## Ca2AuMg (space group P4/mmm)
HISS+SOC results
D(E) averaged from about 0.2 eV below to about 0.2 eV above EF: 0.583 states/eV per atom
mean Fermi speed: 5.636 10⁵ m/s

## Au1 Ta1 (space group P4/nmm), +1.2% uniaxial strain along [100]
HSE06 results
D(E) averaged from about 0.2 eV below to about 0.2 eV above EF: 0.604 states/eV per atom
mean Fermi speed: 5.414 10⁵ m/s
energy relative to the unstrained structure: 2.097 meV per atom
σ_uniaxial (tensile > 0): 2.197 GPa

## Ag1 Ga1 Y1 (space group P6₃/mmc)
LDA results
D(E) averaged from about 0.2 eV below to about 0.2 eV above EF: 0.567 states/eV per atom

## Heusler ScCo₂Sn
optB86b-vdW results
D(E) averaged from about 0.2 eV below to about 0.2 eV above EF: 0.395 states/eV per atom
mean Fermi speed: 4.010 10⁵ m/s
spin polarization around the Fermi energy: 76.32 %
maximum local spin moment: 0.625 μB
lab value: ordered moment 0.55 μB (for Co, magnetization at 5 K)